Computed values

* copper silver sulfide (AgCuS) (Cmcm), neutral copper-on-silver antisite defect (Cu$_{Ag}$), 24-atom supercell: DFT-HSE06 calculated widest DOS gap near the Fermi level E$_{F}$ 1.135 eV, calculated electronic gap between occupied and empty levels 1.135 eV [lab value: undoped AgCuS (room-temperature orthorhombic (beta), Cmc21): band gap 1.25 eV (powder, 300 K, diffuse reflectance)]
* Ca$_{3}$Fe$_{3}$Si$_{2}$SbO$_{14}$ (P321): PBE0-1/3 (remark: not the ground state) calculated widest DOS gap near the Fermi level E$_{F}$ 5.660 eV, calculated electronic gap between occupied and empty levels 5.660 eV, highest spin moment of any atom 4.103 μ_B
* Zr3GeO8 (I-42m), C substituting for O (4-fold site), 1 in 16: TASK calculated widest DOS gap near the Fermi level E$_{F}$ 2.231 eV, calculated electronic gap between occupied and empty levels 2.231 eV
* KTlS$_{3}$ (Cc): DD-PBE0 calculated widest DOS gap near the Fermi level E$_{F}$ 2.120 eV, calculated electronic gap between occupied and empty levels 2.120 eV
* huntite-type TmAl$_{3}$B$_{4}$O$_{12}$: r2SCAN0 (remark: doubtful) calculated widest DOS gap near the Fermi level E$_{F}$ 6.680 eV
* γ-Ge3N4 (Fd-3m): DFT-HSE06 calculated widest DOS gap near the Fermi level E$_{F}$ 3.439 eV, calculated electronic gap between occupied and empty levels 3.439 eV
* InGaAs$_{2}$ (Pmm2): HSE12s calculated widest DOS gap near the Fermi level E$_{F}$ 0.735 eV, calculated electronic gap between occupied and empty levels 0.735 eV [lab value: Ga0.5In0.5As (alloy, F-43m): band gap 0.72 eV (polycrystal, 300 K, direct, n = 5e16 to 2.5e18 cm-3, photoconductivity)]
* disodium peroxide (NaO) (P6$_{3}$/mmc): TPSSh calculated widest DOS gap near the Fermi level E$_{F}$ 3.236 eV, calculated electronic gap between occupied and empty levels 3.236 eV
* Ba$_{4}$Nb$_{2}$O$_{9}$ (P6$_{3}$/m), cesium incorporated on the barium sublattice (Cs$_{Ba}$) (site 3 of 3), 1/8 substitution: DFT-HSE06 calculated widest DOS gap near the Fermi level E$_{F}$ 3.913 eV, calculated electronic gap between occupied and empty levels 0.965 eV, total spin magnetic moment of the cell 1 μ_B, highest spin moment of any atom 0.331 μ_B
* Mg$_{3}$Hg$_{2}$ZnTe$_{6}$ (P3m1): PBE0 calculated widest DOS gap near the Fermi level E$_{F}$ 1.683 eV, calculated electronic gap between occupied and empty levels 1.683 eV
* YTl$_{2}$GaI$_{6}$ (R3), neutral gallium-on-thallium antisite defect (Ga$_{Tl}$) (site 1 of 2), 30-atom supercell: DFT-HSE06 calculated widest DOS gap near the Fermi level E$_{F}$ 3.298 eV, calculated electronic gap between occupied and empty levels 3.298 eV
* La$_{3}$CuSiS$_{7}$ (P6$_{3}$), oxygen incorporated on the sulfur sublattice (O$_{S}$) (site 2 of 3), 1/14 substitution: r2SCAN+D3(BJ)-ATM calculated widest DOS gap near the Fermi level E$_{F}$ 2.302 eV, calculated electronic gap between occupied and empty levels 2.302 eV
* Zn$_{3}$SSe$_{2}$ (Cm), neutral selenium vacancy (V$_{Se}$) (site 4 of 4), 36-atom supercell: DFT-HSE06 calculated widest DOS gap near the Fermi level E$_{F}$ 2.589 eV, calculated electronic gap between occupied and empty levels 2.589 eV
* Cd$_{2}$SSe (Pmm2): r2SCANh calculated widest DOS gap near the Fermi level E$_{F}$ 1.738 eV, calculated electronic gap between occupied and empty levels 1.738 eV
* lanthanum zinc aluminum sulfide La₃ZnAlS₇ (No. 173): HISS+SOC calculated widest DOS gap near the Fermi level E$_{F}$ 3.632 eV, calculated electronic gap between occupied and empty levels 3.632 eV
* Ga5AlAs5Sb (Pm), neutral Al-on-Ga antisite (site 1 of 5), 24-atom cell: DFT-r2SCAN calculated widest DOS gap near the Fermi level E$_{F}$ 0.741 eV, calculated electronic gap between occupied and empty levels 0.741 eV